Calculated properties

| compound | symmetry | system | method | remark | result | measured |
|---|---|---|---|---|---|---|
| NaCl-type yttrium arsenide | - | -4.5% biaxial strain in the (001) plane | GGA-PBEsol | - | D(E) averaged from about 0.2 eV below to about 0.2 eV above EF 0.122 states/eV per atom; intraband plasma frequency ωp (isotropic average) 2.921 eV; free-carrier plasma energy in the c direction 2.796 eV; ρ0λ averaged over transport directions 44.99 10⁻¹⁶ Ω m²; ρ0λ within the basal plane 42.93 10⁻¹⁶ Ω m²; product of resistivity and electron mean free path along the c direction 49.77 10⁻¹⁶ Ω m² | - |
| NbZrC₂ | P3̄m1 | - | GGA-PBEsol | - | ρ0λ averaged over transport directions 12.34 10⁻¹⁶ Ω m²; ρ0λ within the basal plane 12.87 10⁻¹⁶ Ω m²; product of resistivity and electron mean free path along the c direction 11.41 10⁻¹⁶ Ω m²; Poisson's ratio νH in the Hill approximation 0.263; polycrystalline P-wave velocity 7.891 km/s; aggregate shear-wave velocity VS 4.474 km/s | - |
| AlGaIn₂Sb₄ | P4̄2m | - | GGA-PBEsol | doubtful: the gap is so narrow that the bands may be crossed or inverted | calculated lowest direct bandgap 0.045 eV | - |
| TaHfSi | Ima2 | - | GGA-PBE | - | D(E) averaged from about 0.2 eV below to about 0.2 eV above EF 0.540 states/eV per atom | - |
| AlBAs₂ | P4̄m2 | - | GGA-PBEsol | without LO-TO splitting | highest phonon wavenumber at q = 0 (without LO–TO splitting) 606 cm^-1 | - |
| TiZr₂TaN₄ | P4/mmm | - | PW91 | - | D(E) averaged from about 0.2 eV below to about 0.2 eV above EF 0.385 states/eV per atom | - |
| rhombohedral aluminum carbide | - | +2.25% uniaxial strain along [0001] | GGA-PBEsol | - | strain energy 6.158 meV per atom; uniaxial stress σ (positive in tension) 7.607 GPa | - |
| ordered AlP₀.₅Sb₀.₅ | P4̄m2 | at 4 GPa | SCAN | - | average electron effective mass 0.26 m_0 | - |
| half-Heusler NbRuSb | F-43m | - | DFT-LDA | - | volume per atom 19 Å³ per atom | - |
| MoSiC₂ | R3m | - | r²SCAN | - | formation energy per atom 0.2 eV atom⁻¹ | - |
| antifluorite magnesium silicide | - | -1.6% uniaxial strain along [111] | GGA-PBEsol | - | volume per atom 21 Å³ per atom | unstrained Mg2Si (Fm-3m): volume = 21.22 Å³/atom (diffraction) |
| antifluorite sodium selenide | - | - | GGA-PBEsol | doubtful | hole effective mass (harmonic mean over directions) 0.729 m_0 | - |
| cubic barium fluoride | Fm3̄m | - | BLYP+D3 | - | volume per atom 20 Å³ per atom | volume = 19.86 Å³/atom (diffraction) |
| CsCl-type SbIn | - | - | GGA-PBEsol | - | volume per atom 26 Å³ per atom | SbIn (F-43m): volume = 33.85 Å³/atom (diffraction) |
| fcc iridium | - | +3% biaxial strain in the (001) plane, other dimensions held | r²SCAN | - | electrical resistivity at 300 K 7 μΩ-cm | unstrained Ir (Fm-3m): resistivity = 5.29 μΩ cm (electrical conductivity) |
| rock-salt LaS | Fm-3m | -2.4% biaxial strain in the (001) plane, other dimensions held | GGA-PBEsol | - | calculated band gap 0.0 eV | unstrained LaS (Fm-3m): band gap = 0 eV (a metal, no gap) |